DFT results

compound, space group, case, experimental value, functional, remark, result
trigonal GePb₈C₃, "P3m1, no. 156", +1% isotropic strain within the (0001) plane, -, r2SCAN+rVV10, -, DOS near EF (about ±0.4 eV) 0.400 states/eV per atom; strain energy 1.336 meV per atom; mean biaxial stress (tension positive) 1.037 GPa
tetragonal Ti₈PdAuZn₂, "I4/mmm, no. 139", -, -, r²SCAN, -, volume per atom 16.3 Å³/atom
rhombohedral In₇Te₁₀, "R32, no. 155", +0.75% isotropic strain within the (0001) plane, -, r²SCAN, -, out-of-plane strain ε⊥ for the (0001) orientation -0.294 %
orthorhombic Zr₃Ru₄Ge₄, "Immm, no. 71", -, -, PET-OMAD-S (machine-learned potential), without LO-TO splitting, highest optical phonon frequency at Γ 303 cm^-1
tetragonal Al₂PSb, "I4̄2d, no. 122", -0.8% [100] uniaxial strain, -, HSE06, -, calculated Eg^dir 1.835 eV; directional harmonic mean hole mass ⟨1/mh*⟩⁻¹ 0.353 m_0; strain energy 0.374 meV per atom; uniaxial stress (tension positive) -0.598 GPa
alpha-sodium carbonate, -, -, "Na2CO3 (C2/m): volume = 11.56 Å³/atom (295 K, diffraction)", HSE06, -, volume per atom 12.3 Å³/atom
monoclinic Nb₃NiO₈, "Cm, no. 8", -, -, OFR2, -, net magnetization 0.16 μ_B/atom
Co2NiIn3, I4/mmm, I4/mmm order with 56% unlike pairs, -, MS1, doubtful: it includes the strain energy of another functional's geometry, energy relative to the P4/mmm ordering -22.86 meV per atom
monoclinic Au₈Bi₂Sb, "C2/m, no. 12", -, -, r²SCAN, -, volume per atom 21.3 Å³/atom
trigonal BaRhSeO₆, "P312, no. 149", -, -, r²SCAN, -, net magnetization 0.11 μ_B/atom
orthorhombic HfTi₃O₈, "C222, no. 21", -, -, PBEsol, -, volume per atom 12.0 Å³/atom
rhombohedral Cs₃In₃P₂, "R3̄m, no. 166", -, -, r²SCAN, -, formation enthalpy -0.15 eV per atom
trigonal ZrP₂O₆Cl₂, "P3̄m1, no. 164", -, -, LDA, -, volume per atom 15.4 Å³/atom
triclinic C₃H₅NS₂, "P1̄, no. 2", -, -, MACE-MPA-0+D3(BJ) (machine-learned potential), -, formation enthalpy -0.22 eV per atom
trigonal CoNi₄Ru₂Al₄, "P3m1, no. 156", +2.25% shear deformation between [112̄0] and [11̄00], -, PBEsol, -, net magnetization 0.11 μ_B/atom
tetragonal Ti₃NiRh₂, "P4/mmm, no. 123", -, -, PBEsol, -, volume per atom 14.0 Å³/atom